Simulation summary

HgCdSTe [#160] was studied in DFT-PBE, where its a-axis lattice constant equals 4.463 Å, its cell parameter along the c axis equals 21.85 Å, its density ρ equals 6.247 g/cm3, its ⟨d_NN⟩ equals 2.648 Å, its minimum first-shell coordination distance d_min of S equals 2.547 Å and its longest S–neighbour distance in the first coordination sphere equals 2.687 Å.
WPCl [#187] was studied in rev-vdW-DF2, where its a-axis lattice constant equals 3.030 Å, its cell parameter along the c axis equals 13.19 Å, its density ρ equals 7.926 g/cm3 and its ⟨d_NN⟩ equals 2.514 Å.
Ag4Cu3In3 [Amm2] was studied in DFT-PBEsol, where its a-axis lattice constant equals 4.475 Å, its cell length b equals 2.945 Å, its cell parameter along the c axis equals 26.00 Å, its density ρ equals 9.370 g/cm3, its ⟨d_NN⟩ equals 2.746 Å and its minimum first-shell coordination distance d_min of In equals 2.691 Å.
AuInO2 [R-3m] (-3% uniaxial strain along [11-20]) was studied in DFT (r2SCAN), where its a-axis lattice constant equals 3.324 Å, its cell parameter along the c axis equals 18.70 Å, its density ρ equals 9.769 g/cm3, its ⟨d_NN⟩ equals 2.083 Å, its minimum first-shell coordination distance d_min of In equals 2.167 Å and its longest In–neighbour distance in the first coordination sphere equals 2.197 Å.
HfTiCN [#123] (+0.5% equibiaxial strain in (001)) was studied in DFT-PBE, where its a-axis lattice constant equals 3.153 Å, its cell parameter along the c axis equals 4.494 Å, its density ρ equals 9.378 g/cm3, its ⟨d_NN⟩ equals 2.230 Å, its minimum first-shell coordination distance d_min of Ti equals 2.230 Å and its longest Ti–neighbour distance in the first coordination sphere equals 2.247 Å.
Within DFT-PBE, Ni2GeSi [Pmm2] (+1.6% uniaxial strain along [100]) is found to have an a-axis lattice constant of 3.141 Å, a cell length b of 3.337 Å, a cell parameter along the c axis of 4.800 Å, a density ρ of 7.197 g/cm3, a ⟨d_NN⟩ of 2.367 Å and a minimum first-shell coordination distance d_min of Si of 2.336 Å.
Within DFT-PBEsol, TiGeSi [#43] (-0.8% equibiaxial strain in (001)) is found to have an a-axis lattice constant of 4.844 Å, a cell length b of 8.561 Å, a cell parameter along the c axis of 8.368 Å, a density ρ of 5.688 g/cm3, a ⟨d_NN⟩ of 2.553 Å and a minimum first-shell coordination distance d_min of Ge of 2.555 Å.
CrVMgO₄ [#15] was studied in PBE+U, where its a-axis lattice constant equals 8.512 Å, its cell length b equals 8.519 Å, its cell parameter along the c axis equals 6.017 Å and its conventional-cell β equals 134.9 deg.
Within DFT-PBE, orthorhombic Mo₂C (uniaxial strain ε = -3% along [100]) is found to have an a-axis lattice constant of 4.605 Å, a cell length b of 6.113 Å, a cell parameter along the c axis of 5.269 Å, a density ρ of 9.131 g/cm3, a ⟨d_NN⟩ of 2.095 Å and a minimum first-shell coordination distance d_min of Mo of 2.095 Å. When Mo2C (Pbcn) is measured, a = 4.737, b = 6.032, c = 5.202 Å (powder XRD, on the paper's own axes). When unstrained Mo2C (β, orthorhombic, Pbcn) is measured, the density is 9.18 g/cm³.
YInGa2N4 [Pmmm] (at 15 GPa) was studied in DFT-PBEsol, where its a-axis lattice constant equals 3.157 Å, its cell length b equals 4.478 Å, its cell parameter along the c axis equals 6.205 Å, its density ρ equals 7.558 g/cm3, its ⟨d_NN⟩ equals 2.203 Å and its minimum first-shell coordination distance d_min of Y equals 2.239 Å.
Within DFT-PBE, PdCoSi₂ [#4] (-0.8% equibiaxial strain in (001)) is found to have an a-axis lattice constant of 4.603 Å, a cell length b of 4.626 Å, a cell parameter along the c axis of 4.705 Å, a density ρ of 7.346 g/cm3, a ⟨d_NN⟩ of 2.398 Å and a minimum first-shell coordination distance d_min of Co of 2.360 Å.
Within r2SCAN+D3(BJ), SnMgO₂ [#129] is found to have an a-axis lattice constant of 3.851 Å, a cell parameter along the c axis of 7.735 Å, a density ρ of 5.067 g/cm3 and a ⟨d_NN⟩ of 2.043 Å.
Pb2SnO4 [P42/mbc] was studied in DFT-PBE, where its a-axis lattice constant equals 8.924 Å, its cell parameter along the c axis equals 6.481 Å, its density ρ equals 7.685 g/cm3, its ⟨d_NN⟩ equals 2.142 Å, its minimum first-shell coordination distance d_min of Sn equals 2.082 Å and its longest Sn–neighbour distance in the first coordination sphere equals 2.137 Å. As measured, it has a = 8.72, c = 6.3 Å (Pb3O4 type).
ZrCdY₂O₆ [#14] was studied in DFT-PBE, where its a-axis lattice constant equals 9.135 Å, its cell length b equals 5.379 Å, its cell parameter along the c axis equals 5.757 Å, its density ρ equals 5.607 g/cm3, its ⟨d_NN⟩ equals 2.158 Å and its conventional-cell β equals 91.12 deg.
Within DFT-PBEsol, Ge₂Sn₃Si₃ [#160] (under 1 GPa) is found to have an a-axis lattice constant of 4.166 Å, a cell parameter along the c axis of 40.78 Å, a density ρ of 4.761 g/cm3, a ⟨d_NN⟩ of 2.502 Å, a minimum first-shell coordination distance d_min of Sn of 2.564 Å and a longest Sn–neighbour distance in the first coordination sphere of 2.641 Å.
Within DFT (LDA), ScTaO4 [I-4m2] is found to have an a-axis lattice constant of 3.902 Å, a cell parameter along the c axis of 10.11 Å, a density ρ of 6.254 g/cm3 and a ⟨d_NN⟩ of 1.980 Å.
Ag₃V₄LaO₁₂ [#12] was studied in PBE+U, where its a-axis lattice constant equals 10.73 Å, its cell length b equals 7.833 Å, its cell parameter along the c axis equals 7.550 Å and its conventional-cell β equals 134.5 deg.
Within DFT-PBE, ZrSiC2 [P63mc] (+1.5% biaxial strain in the (0001) plane) is found to have an a-axis lattice constant of 3.363 Å, a cell parameter along the c axis of 11.22 Å, a density ρ of 4.333 g/cm3, a ⟨d_NN⟩ of 1.991 Å, a minimum first-shell coordination distance d_min of Si of 1.903 Å and a longest Si–neighbour distance in the first coordination sphere of 2.022 Å.
Within DFT-PBEsol, Zr₂Hf₂C₃N [#160] (uniaxial strain ε = +1% along [0001]) is found to have an a-axis lattice constant of 3.259 Å, a cell parameter along the c axis of 32.25 Å, a density ρ of 9.902 g/cm3, a ⟨d_NN⟩ of 2.284 Å, a minimum first-shell coordination distance d_min of Zr of 2.272 Å and a longest Zr–neighbour distance in the first coordination sphere of 2.353 Å.
WMoS2Se2 [Cm] was studied in PBE+D3(BJ), where its a-axis lattice constant equals 12.63 Å, its cell length b equals 3.222 Å, its cell parameter along the c axis equals 5.573 Å, its density ρ equals 7.448 g/cm3, its ⟨d_NN⟩ equals 2.442 Å and its conventional-cell β equals 99.27 deg.
Au₅Cu₃ [#139] (uniaxial strain ε = -1.6% along [110]) was studied in DFT-PBEsol, where its a-axis lattice constant equals 5.586 Å, its cell parameter along the c axis equals 7.700 Å, its density ρ equals 16.25 g/cm3, its ⟨d_NN⟩ equals 2.744 Å, its minimum first-shell coordination distance d_min of Cu equals 2.744 Å and its longest Cu–neighbour distance in the first coordination sphere equals 2.793 Å.
LuYSi₂O₇ [#5] was studied in DFT-PBE, where its a-axis lattice constant equals 6.868 Å, its cell length b equals 8.998 Å, its cell parameter along the c axis equals 4.779 Å, its density ρ equals 4.968 g/cm3, its ⟨d_NN⟩ equals 1.752 Å and its conventional-cell β equals 102.0 deg.
MgSnTe₂ [#166] (under 3 GPa) was studied in DFT-PBEsol, where its a-axis lattice constant equals 4.261 Å, its cell parameter along the c axis equals 20.74 Å, its density ρ equals 6.084 g/cm3, its ⟨d_NN⟩ equals 2.967 Å and its average distance from the Mg site to its 6 nearest neighbors equals 2.926 Å.
Within DFT-PBE, CuIn [P4/mmm] is found to have an a-axis lattice constant of 3.097 Å, a cell parameter along the c axis of 3.721 Å, a density ρ of 8.299 g/cm3 and a ⟨d_NN⟩ of 2.874 Å.
Within DFT (r2SCAN), GaInCu₂O₄ [#12] (under 2.5 GPa) is found to have an a-axis lattice constant of 11.59 Å, a cell length b of 3.103 Å, a cell parameter along the c axis of 5.429 Å, a density ρ of 6.460 g/cm3, a ⟨d_NN⟩ of 1.889 Å and a minimum first-shell coordination distance d_min of In of 2.142 Å.
GeSi3 [R3m] (-2.4% biaxial strain in the (0001) plane) was studied in DFT-PBEsol, where its a-axis lattice constant equals 3.795 Å, its cell parameter along the c axis equals 19.25 Å, its density ρ equals 3.255 g/cm3, its ⟨d_NN⟩ equals 2.342 Å, its minimum first-shell coordination distance d_min of Si equals 2.333 Å and its longest Si–neighbour distance in the first coordination sphere equals 2.402 Å.
Mg₂GeSiP₄ [#82] (under 10 GPa) was studied in DFT-PBEsol, where its a-axis lattice constant equals 5.942 Å, its cell parameter along the c axis equals 8.227 Å, its density ρ equals 3.123 g/cm3 and its ⟨d_NN⟩ equals 2.258 Å.
Within DFT-PBEsol, SnSi₇Ge₈ [#115] (under 2 GPa) is found to have an a-axis lattice constant of 3.934 Å, a cell parameter along the c axis of 22.24 Å, a density ρ of 4.326 g/cm3, a ⟨d_NN⟩ of 2.397 Å, a minimum first-shell coordination distance d_min of Sn of 2.557 Å and a longest Sn–neighbour distance in the first coordination sphere of 2.557 Å.
In₃P₂As [#156] (+1.5% equibiaxial strain in (0001)) was studied in DFT (LDA), where its a-axis lattice constant equals 4.228 Å, its cell parameter along the c axis equals 10.11 Å, its density ρ equals 5.104 g/cm3, its ⟨d_NN⟩ equals 2.546 Å, its minimum first-shell coordination distance d_min of As equals 2.597 Å and its longest As–neighbour distance in the first coordination sphere equals 2.607 Å.
Within DFT-PBEsol, SnGe₈Si [#8] (-1.5% equibiaxial strain in (001)) is found to have an a-axis lattice constant of 13.23 Å, a cell length b of 3.999 Å, a cell parameter along the c axis of 9.936 Å, a density ρ of 5.238 g/cm3, a ⟨d_NN⟩ of 2.433 Å and a minimum first-shell coordination distance d_min of Sn of 2.577 Å.
Within DFT-PBEsol, MnS [R-3m] (+3.6% biaxial strain in the (0001) plane) is found to have an a-axis lattice constant of 3.708 Å, a cell parameter along the c axis of 8.366 Å, a density ρ of 4.351 g/cm3, a ⟨d_NN⟩ of 2.555 Å, a minimum first-shell coordination distance d_min of S of 2.555 Å and a longest S–neighbour distance in the first coordination sphere of 2.555 Å. Experiment gives unstrained MnS (cubic, Fm-3m) a density of 3.99 g/cm³ (theoretical density).
An ultrathin sheet of LuYCl₆ was studied in DFT-PBEsol, where its a-axis lattice constant equals 6.765 Å, its ⟨d_NN⟩ equals 2.581 Å, its height difference Δz between the highest and lowest atoms equals 2.948 Å, its minimum first-shell coordination distance d_min of Cl equals 2.575 Å and its longest Cl–neighbour distance in the first coordination sphere equals 2.626 Å.